HSE06 + spin-orbit coupling gives Zn0.375Cd0.625S/Ge on Ge(110) (remark: this method failed a lab check: barrier for electrons) an E<sub>c</sub>(Ge) - E<sub>c</sub>(Zn<sub>0.375</sub>Cd<sub>0.625</sub>S) of 0.281 eV.

r2SCAN+rVV10 predicts that P63/mmc NbSe2(0001) on P212121 GeF2(101) (remark: this method failed a lab check: work of separation) has a work of separation of 0.238 J/m2.

r2SCAN+rVV10 with HSE06 band edges predicts that a MgBr<sub>2</sub>/BiITe heterobilayer (remark: this method failed a lab check: barrier for holes) has an E<sub>v</sub>(BiITe) - E<sub>v</sub>(MgBr<sub>2</sub>) of 2.29 eV.

r2SCAN+rVV10 with HSE06 band edges predicts that a fcc Au(110) contact on tetragonal Cu<sub>2</sub>ZnSiTe<sub>4</sub>(110), lattice match 3 (remark: this method failed a lab check: a barrier's change between two metals on one substrate) has an E<sub>c</sub> − E<sub>F</sub> at the interface of 0.540 eV and an E<sub>F</sub> − E<sub>v</sub> at the interface of 0.338 eV.

r2SCAN+rVV10 with HSE06 band edges predicts that a film of orthorhombic Ca<sub>3</sub>SiO(100) on cubic Ge(110) has an E<sub>v</sub>(Ca<sub>3</sub>SiO) - E<sub>v</sub>(Ge) of -0.0324 eV and an E<sub>c</sub>(Ca<sub>3</sub>SiO) - E<sub>c</sub>(Ge) of -0.150 eV.

r2SCAN+rVV10 predicts that a film of D0a TaNi<sub>3</sub>(010) on cubic MnO(100) has a shortest nearest-neighbor distance across the interface of 2.06 Å and an interface dipole Δ of 1.03 eV.

r2SCAN+rVV10 with HSE06 band edges predicts that R-3 ScCl3(0001) on P-3m1 SnSe2(0001) has an E<sub>v</sub>(ScCl<sub>3</sub>) - E<sub>v</sub>(SnSe<sub>2</sub>) of -2.54 eV and an E<sub>c</sub>(ScCl<sub>3</sub>) - E<sub>c</sub>(SnSe<sub>2</sub>) of 1.35 eV.

r2SCAN+rVV10 with HSE06 band edges predicts that a film of cubic ScPdSb(110) on tetragonal AlGaAs<sub>2</sub>(112) [zincblende (110)] has an E<sub>v</sub>(ScPdSb) - E<sub>v</sub>(AlGaAs<sub>2</sub>) of 1.02 eV and an E<sub>c</sub>(ScPdSb) - E<sub>c</sub>(AlGaAs<sub>2</sub>) of -0.327 eV.

r2SCAN+rVV10 predicts that a film of monoclinic ZnWO<sub>4</sub>(010) on orthorhombic Cs<sub>2</sub>P<sub>3</sub>(001) has a work of separation of 0.293 J/m2, a shortest nearest-neighbor distance across the interface of 3.29 Å and an interface dipole Δ of 2.74 eV.

r2SCAN+rVV10 predicts that a film of fcc Ag(111) on cubic BaF<sub>2</sub>(111) (remark: this method failed a lab check: work of separation) has a work of separation of 0.425 J/m2.

r2SCAN+rVV10 gives a film of fcc Au(111) on loellingite FeAs<sub>2</sub>(010) a shortest nearest-neighbor distance across the interface of 2.46 Å and an interface dipole Δ of 0.222 eV.

r2SCAN+rVV10 gives the W(110)/CaZrO<sub>3</sub>(001) interface (remark: this method failed a lab check: a work of adhesion's change between two substrates) a work of separation of 2.17 J/m2, an adhesion work (no more than twice the surface energy of the metal) of 2.17 J/m2 and a Young's contact angle of 116 deg.

r2SCAN+rVV10 gives the Nb(110)/β-gallia-type Al<sub>2</sub>O<sub>3</sub>(100) interface an equilibrium interfacial distance d<sub>0</sub> of 2.45 Å.

r2SCAN+rVV10 with HSE06 band edges predicts that cubic GaP(100) grown on tetragonal Cu2ZnGeS4(001) has an E<sub>v</sub>(GaP) - E<sub>v</sub>(Cu<sub>2</sub>ZnGeS<sub>4</sub>) of 1.12 eV and an E<sub>c</sub>(GaP) - E<sub>c</sub>(Cu<sub>2</sub>ZnGeS<sub>4</sub>) of 1.67 eV.

r2SCAN+rVV10 with HSE06 band edges predicts that an orthorhombic Cu<sub>2</sub>SnTe<sub>3</sub>(010) contact on orthorhombic PtO<sub>2</sub>(010) (remark: this method failed a lab check: a barrier's change between two metals on one substrate) has an E<sub>c</sub> − E<sub>F</sub> at the interface of 0.675 eV and an E<sub>F</sub> − E<sub>v</sub> at the interface of 1.44 eV.

r2SCAN+rVV10 with HSE06 band edges predicts that a cubic TaN(100) contact on hexagonal BN(0001) (remark: this method failed a lab check: a barrier's change between two metals on one substrate) has an E<sub>c</sub> − E<sub>F</sub> at the interface of 1.11 eV and an E<sub>F</sub> − E<sub>v</sub> at the interface of 4.41 eV.

r2SCAN+rVV10 predicts that a film of tetragonal VNi<sub>3</sub>(001) on orthorhombic NaAlF<sub>4</sub>(010) (remark: this method failed a lab check: work of separation) has a work of separation of 0.603 J/m2.

r2SCAN+rVV10 gives a film of orthorhombic Mo<sub>2</sub>C(010) on orthorhombic BaSiO<sub>3</sub>(001) a shortest nearest-neighbor distance across the interface of 2.16 Å and an interface dipole Δ of 2.63 eV.

r2SCAN+rVV10 gives I41md TaAs(101) on I4/mmm SrGa4(101) a work of separation of 2.17 J/m2, a shortest nearest-neighbor distance across the interface of 2.40 Å and a contact potential of 0.552 eV.

r2SCAN+rVV10 predicts that a film of tetragonal Zr<sub>2</sub>Si(101) on hexagonal AlN(10-10) has a shortest nearest-neighbor distance across the interface of 2.12 Å and an interface dipole Δ of -0.380 eV.

r2SCAN+rVV10 predicts that a film of body-centered tetragonal In(110) on aragonite-type NdBO<sub>3</sub>(101), lattice match 2 (remark: this method failed a lab check: work of separation) has a work of separation of 0.537 J/m2.

r2SCAN+rVV10 predicts that a film of cubic ScPd<sub>3</sub>(110) on cubic LaSn<sub>3</sub>(110) has a work of separation of 2.96 J/m2, a shortest nearest-neighbor distance across the interface of 2.65 Å and a contact potential of 0.370 eV.

r2SCAN+rVV10 with HSE06 band edges predicts that a fcc Pd(100) contact on olivine-type Ca<sub>2</sub>GeO<sub>4</sub>(100), lattice match 2 (remark: this method failed a lab check: a barrier's change between two metals on one substrate) has an E<sub>c</sub> − E<sub>F</sub> at the interface of 2.43 eV and an E<sub>F</sub> − E<sub>v</sub> at the interface of 3.02 eV.

r2SCAN with HSE06 band edges gives Nb3Ir on amorphous ZrO2 (remark: a learned potential made the glass; doubtful) an E<sub>F</sub> − E<sub>v</sub> at the interface of 4.03 eV.

r2SCAN+rVV10 with HSE06 band edges predicts that a film of cubic MnO(100) on tetragonal SnO<sub>2</sub>(100) has an E<sub>v</sub>(MnO) - E<sub>v</sub>(SnO<sub>2</sub>) of 1.45 eV and an E<sub>c</sub>(MnO) - E<sub>c</sub>(SnO<sub>2</sub>) of 1.61 eV.

DFT (r2SCAN) predicts that C40 NbSi<sub>2</sub> has an average volume per atom of 14.6 Å³/atom. When NbSi2 (P6222) is measured, the volume is 14.60 Å³/atom (diffraction).

r2SCAN+rVV10 gives a film of cubic HfO<sub>2</sub>(110) on tetragonal AlInAs<sub>2</sub>(100) [zincblende (110)] a work of separation of 1.31 J/m2, a shortest nearest-neighbor distance across the interface of 1.71 Å and an interface dipole Δ of -2.57 eV.

r2SCAN+rVV10 predicts that Fm-3m TaN(100) on F-43m GaSb(100) (remark: this method failed a lab check: work of separation) has a work of separation of 1.52 J/m2.

r2SCAN+rVV10 gives Pt(001) on In2O3(0001) (corundum structure) (remark: this method failed a lab check: a work of adhesion's change between two substrates) a work of separation of 1.86 J/m2, an adhesion work (no more than twice the surface energy of the metal) of 1.86 J/m2 and a Young's contact angle of 105 deg.

r2SCAN+rVV10 with HSE06 band edges gives a film of orthorhombic InGaN<sub>2</sub>(010) [wurtzite (10-10)] on orthorhombic MgGeN<sub>2</sub>(010) an E<sub>v</sub>(InGaN<sub>2</sub>) - E<sub>v</sub>(MgGeN<sub>2</sub>) of 0.0586 eV and an E<sub>c</sub>(InGaN<sub>2</sub>) - E<sub>c</sub>(MgGeN<sub>2</sub>) of -2.51 eV.

r2SCAN+rVV10 with HSE06 band edges predicts that a film of zinc-blende ZnTe(110) on monoclinic SrBi<sub>2</sub>O<sub>4</sub>(100) has an E<sub>v</sub>(ZnTe) - E<sub>v</sub>(SrBi<sub>2</sub>O<sub>4</sub>) of 2.07 eV and an E<sub>c</sub>(ZnTe) - E<sub>c</sub>(SrBi<sub>2</sub>O<sub>4</sub>) of 0.572 eV.

r2SCAN+rVV10 with HSE06 band edges gives R-3m Pt3Te4(0001) on Amm2 La4O4Se3(100) (remark: this method failed a lab check: a barrier's change between two metals on one substrate) an E<sub>c</sub> − E<sub>F</sub> at the interface of 1.36 eV and an E<sub>F</sub> − E<sub>v</sub> at the interface of 0.866 eV.